rhombohedral TiZr3S8 (space group No. 166) by SevenNet-0 (machine-learned potential) (remark: doubtful: the cell and its end members may not have kept one structure) → ΔH_mix relative to TiS2 (Fd-3m) and ZrS2 (Fd-3m) 11.22 meV per atom
SiO2 (space group C2221), at 4 GPa by GGA-PBEsol → B_0 37 GPa [expt.: SiO2 (rutile-type (stishovite), P42/mnm) at ambient pressure: bulk modulus 302 GPa (ultrasonic interferometry)]
trigonal Bi2SrO6 (space group No. 162), at 12 GPa by HSE06+BSE → 589 nm refractive index with excitonic contributions included 2.239
orthorhombic Zn2SiO4 (space group No. 36) by rigid-ion Morse (force field) → atomic volume 9 Å³/atom [expt.: Zn2SiO4 (R-3): volume 12.42 Å³/atom (diffraction)]
hexagonal InAuZr (space group No. 186) by HSE → density of states within about 0.2 eV of the Fermi energy 0.213 states/eV per atom
V2Pt3Zn (space group P4/mmm), -0.75% uniaxial strain along [001] by r2SCAN+SOC → density of states within about 0.2 eV of the Fermi energy 0.576 states/eV per atom, elastic strain energy 0.643 meV per atom, axial stress under uniaxial loading (tensile positive) -1.937 GPa
orthorhombic Hf2PbCaO6 (space group No. 44), +2% biaxial strain in the (100) plane by GGA-PBEsol (remark: without LO-TO splitting) → highest Γ-point phonon frequency 771 cm-1
orthorhombic TiO2 (space group No. 72) by GGA-PBEsol → average nearest-neighbor distance 1.805 Å, lattice constant c 10.07 Å, average distance from the Ti site to its 4 nearest neighbors 1.807 Å
tetragonal IrRuSc2 (space group No. 123) by PET-OMAD-S (machine-learned potential) → atomic volume 16 Å³/atom
cubic SnCuPdSc (space group No. 216) by r²SCAN → a 6.465 Å, D_calc 8.203 g cm⁻³, average nearest-neighbor distance 2.799 Å
orthorhombic Si2Se (space group No. 63), at 2 GPa by r2SCAN+rVV10 → softest optical mode frequency at q = 0 (negative if unstable) 57.35 cm-1
Ba3PdO4 (space group I4/mmm) by GAM → ΔH_f -1.7 eV per atom
rhombohedral ZrTe2 (space group No. 166), -0.5% biaxial strain in the (0001) plane by rVV10 → atomic volume 32 Å³/atom
monoclinic In5N2PAs2 (space group No. 8) by HSE03 → calculated E_g 0.0 eV
Ca2Rh3 (space group Immm) by r²SCAN → total magnetic moment per atom 0.3 μ_B/atom
orthorhombic Co2CaSiGe (space group No. 42) by HISS → calculated E_g 0.0 eV
tetragonal Cs2SiCl5Br (space group No. 107) by GGA-PBEsol → Debye characteristic temperature from elastic data 143.4 K
trigonal CSi5 (space group No. 156) by PET-MAD-S 1.6 (machine-learned potential) → ΔH_f 0.3 eV per atom
monoclinic Au5Pt (space group No. 12), at 12 GPa by LDA (VWN) → density of states within about 0.2 eV of the Fermi energy 0.348 states/eV per atom
trigonal Ge2As2Te5 (space group No. 164), -1.6% biaxial strain in the (10-10) plane by r2SCAN+rVV10 → atomic volume 27 Å³/atom
In2Al2As3N (space group Amm2) by GGA-PBEsol → atomic volume 22 Å³/atom
monoclinic SnPb5Te6 (space group No. 12), +0.75% biaxial strain in the (100) plane by PET-MAD-S 1.6 (machine-learned potential) → atomic volume 35 Å³/atom
trigonal PtHfS4 (space group No. 164), -2% biaxial strain in the (0001) plane by rVV10 → atomic volume 21 Å³/atom
Nb3FeRh2 (space group P4/mmm) by HSE03 → calculated E_g 0.0 eV
orthorhombic GeSn2SiO8 (space group No. 35) by HSE06+BSE → 589 nm refractive index with excitonic contributions included 1.982
Zn3CdAs4O14 (space group P1) by MACE-MPA-0 (machine-learned potential) → atomic volume 13 Å³/atom
orthorhombic Zn2BeO3 (space group No. 36) by HSE → calculated E_g 4.0 eV
monoclinic Zn2AgCuRb2Se4 (space group No. 12) by r²SCAN (remark: doubtful) → direction-averaged hole mass m_h (harmonic mean) 0.806 m0
ScIrCoGa (space group F-43m) by SevenNet-0 (machine-learned potential) → softest optical mode frequency at q = 0 (negative if unstable) 95.95 cm-1
hexagonal NiTiAs (space group No. 194), on the lattice of HfNiAs by HSE12s → total magnetic moment per atom 0.1 μ_B/atom
orthorhombic SrBaO4 (space group No. 65) by GGA-PBEsol → static relative permittivity 23
tetragonal CuPt2W (space group No. 123) by GGA-PBEsol → softest optical mode frequency at q = 0 (negative if unstable) 101.0 cm-1, basal-plane resistivity due to electron-phonon scattering at 300 K 9.648 μΩ-cm, phonon-limited electrical resistivity ρ_c at 300 K 10.34 μΩ-cm, total EPC strength λ 0.298, electronic mean free path ℓ at 300 K 13.24 nm